| Formula | Space group | Theory | Remark | Result | observed |
|---|---|---|---|---|---|
| zinc aluminate spinel | Fd3̄m, cubic | HSEsol | without LO-TO splitting | ω_max(Γ) 796 cm-1 | highest zone-centre phonon = 758 cm⁻¹ (single crystal, Raman) |
| AlSb | F-43m | RPBE | - | highest zone-centre mode frequency (LO/TO splitting included) 316 cm-1; longitudinal optical phonon frequency at the Γ point 316 cm-1 | zone-centre LO phonon = 42.1 meV, or 340 cm⁻¹ (single crystal, 300 K, p-type, infrared reflectivity) |